- InLaZn2, (001) film, about 8 Å thick, orientation given in the ordered crystal's axes, with tin in place of the outermost indium: PBEsol density of states within about 0.2 eV of the Fermi level 0.339 states/eV per atom
- BeHgMgS3 in P3m1, (11-20) slab, t_film = 5.8 Å: PBEsol surface energy 0.34 J/m2
- GaMgNO in Pca21, (100) slab, t_film = 11.2 Å: PBEsol electron affinity 3.44 eV
- Ag3KRb2Sb2 in R-3m, point defect Na_{K}, 1/4 substitution: r2SCAN calculated widest gap near the Fermi level 1.375 eV, calculated gap between filled and empty levels 1.375 eV
- InAl3Ga2Se5S in Cm: r2SCAN-L (remark: doubtful: it includes the strain energy of another functional's geometry) energy of formation -0.77 eV/atom
- Cd6SSe2Te3 in C222, I substituting for Se, 1 in 4: PBEsol calculated widest gap near the Fermi level 0.475 eV, calculated gap between filled and empty levels 0.000 eV
- GeNiRh2 in Fm-3m, (110) slab, t_film = 8.3 Å: HISS (remark: doubtful: the run may have ended in a false, metastable or unconverged electronic or spin state) net moment 0.44 μB/atom
- UAsS in I4/mmm: CHGNet 0.3.0 (machine-learned potential) volume 20.2 Å³/atom; vs experiment: UAsS (P4/nmm): volume = 20.41 Å³/atom (diffraction)